DFT results

1. (ClF2)(BF4) [Amm2], (010) surface: r²SCAN+rVV10 E_surf 0.07 J m-2
2. MgCu3H [Pm-3m]: DFT (r2SCAN) ρ 6.54 g/cc, formation energy ΔE_cp relative to the most competing phases 200 meV atom⁻¹, total DOS at the Fermi energy 0.22 per eV per atom
3. Na2CuAsS4 [C2]: DFT (r2SCAN) ρ 2.95 g/cc, cohesive energy per atom 3.28 eV per atom
4. TaVO5 [P4/n]: r²SCAN+U (remark: without LO-TO splitting) highest phonon wavenumber at q = 0 (without LO–TO splitting) 992 cm^-1
5. K2ZnSn [Cmcm], temperature: 300: DFT (r2SCAN) κ_L along c at room temperature (r2SCAN-BTE) 0.97 W/m·K
6. SiAs3 [R-3m]: hybrid DFT (HSE06) computed E_g 0.94 eV
7. Ca2InO(OH)3 [P21/m]: DFT (r2SCAN) volume 13.2 A^3/atom
8. PaCoC2 [P4/nmm]: r²SCAN, at 300 K with vibrations equilibrium volume at room temperature (r2SCAN + phonons) 11.52 A^3/atom
9. BaAg [Cmcm]: r²SCAN+rVV10 volume 35.4 A^3/atom [experiment: BaAg (Pnma): volume = 35.86 Å³/atom (diffraction)]
10. LiRu2Si [Fm-3m]: DFT (r2SCAN) ΔH_f -0.34 eV per atom
11. Zn2Pt2SnO8 [Pnnm]: DFT (r2SCAN) ρ 8.68 g/cc, formation energy ΔE_cp relative to the most competing phases 35 meV atom⁻¹, cohesive energy per atom 4.30 eV per atom
12. HgCd3As2Br2 [P2/m]: r²SCAN+rVV10 average electron effective mass 0.18 m_e
13. RaBaSi [Pnma]: DFT (r2SCAN) net magnetic moment μ 0.00 μB per atom
14. ZnBe2Se3 [Imm2], temperature: 300: Boltzmann equation in r²SCAN mean κ_lat at room temperature obtained by solving the phonon Boltzmann equation with r2SCAN force constants 23.89 W/m·K, lattice thermal conductivity along the least conductive direction at room temperature (r2SCAN) 20.9 W/m·K, lattice thermal conductivity anisotropy ratio κ_max/κ_min at room temperature (BTE, r2SCAN) 1.37, average phonon broadening relative to mode frequency at room temperature from the BTE with the r2SCAN functional 0.54 %, wave-like tunneling fraction of the lattice thermal conductivity at room temperature from the Boltzmann transport equation with r2SCAN 0.52 %
15. orthorhombic SiAs2 [Pbam]: r²SCAN+rVV10 shear modulus μ 18 GPa, modulus of elasticity in tension 43 GPa
16. PbS2 [P-3m1]: vdW-DF-cx ΔH_f -0.04 eV per atom
17. Ba2CeCd2As4 [R-3m], temperature: 300: Boltzmann equation in PET-OMat, on a structure that the potential relaxed and DFT didn't average lattice thermal conductivity at room temperature from the Boltzmann transport equation with a machine-learned potential 2.62 W/m·K, κ_ph at room temperature along the most thermally conductive direction, from the BTE using a machine learning potential (MLP) 2.97 W/m·K, lowest principal lattice thermal conductivity (LTC) at room temperature from a phonon BTE calculation with a machine learning potential (MLP) 1.92 W/m·K, κ_L anisotropy (max/min) at room temperature from the phonon BTE with an ML potential 1.54, average isotopically pure lattice thermal conductivity at room temperature (BTE, machine-learning potential) 2.63 W/m·K, mean frequency-normalised phonon linewidth at room temperature from MLIP-based Boltzmann transport 2.25 %
18. AlWO4 [C2/m]: r²SCAN, Reuss's bound at 300 K Reuss bulk modulus K_R at room temperature (r2SCAN) 255.4 GPa
19. MgBe7Te8 [Cmc2_1]: r²SCAN+rVV10 ΔH_f -0.50 eV per atom
20. WMoSe4 [P-6m2], carriers: holes: PBEsol, with the gap widened to HSE06's electronic dielectric constant with a scissor shift to the HSE06 band gap 11.9, ε_static (E_g widened to the HSE06 value) 12.2
21. Cd4SiAs4 [P2_1], (0 1 0) face: r²SCAN+rVV10 E_surf 0.63 J m-2
22. CsTl2CuTiTe4 [P2_12_12_1]: DFT-PBEsol ΔH_f -0.52 eV per atom
23. Ca7Rh [R-3m], without spin polarization: DFT (r2SCAN) ρ 2.06 g/cc, cohesive energy per atom 2.55 eV per atom, total DOS at the Fermi energy 1.042 per eV per atom
24. GeSe [Cmcm]: r²SCAN with spin-orbit coupling E_inv (r2SCAN, negative for inverted bands) -0.19 eV
25. LiBaYSe3 [Cmcm]: hybrid DFT (HSE06) computed smallest direct band-gap energy E_g,dir 2.48 eV
26. Hf4V3C3Cl7F [P3m1]: DFT (r2SCAN) volume 17.7 A^3/atom
27. Cd3ZnS4 [I-42m], carriers: electrons, level: amset, length: 16, thickness: 5, oxide: 1, gates: 2, supply: 0.7, off: -8: DFT (r2SCAN) subthreshold swing (SS) of the n-channel transistor 66 mV per decade, n-MOSFET drain-induced barrier lowering 35 mV/V, electron mobility along the channel 289 cm²/Vs, polar optical phonon scattering rate of channel electrons 32.8 per ps
28. NaAsTeO6 [P321]: r²SCAN+rVV10 volume 10.9 A^3/atom
29. SmAcBe2O5 [C2], (2 0 -1) face: DFT (r2SCAN) E_surf 1.21 J m-2
30. ZnV4Se8 [F-43m]: DFT (r2SCAN) volume 20.8 A^3/atom
31. Ni2SbAs [P-6m2], (10-10) face, without spin polarization: r²SCAN+rVV10 E_surf 1.13 J m-2
32. PbLa2S4 [I-42d]: DFT (r2SCAN) incompressibility 68 GPa